Computed values

compound  symmetry  case  functional  remark  highest zone-center phonon frequency [cm⁻¹]  experimental value
Al2PAs  R3m  -  PBEsol  without LO-TO splitting  416  -
CaCsBr3  Pm-3m  constrained to the CsPbBr3 lattice  PBE  without LO-TO splitting  117  -
CuPt-ordered In0.5Ga0.5Sb  -  -2.4% (0001) biaxial strain  PET-OMat-S (machine-learned potential)  without LO-TO splitting  199  -
tetragonal ZrO2  -  [001], [100] shear strain component = +3%  rigid-ion Morse (force field)  doubtful: this method may have relaxed the cell to another structure than the given one; without LO-TO splitting  914  unstrained ZrO2 (tetragonal, P42/nmc): highest zone-centre phonon 648 cm⁻¹ (powder, Raman spectroscopy)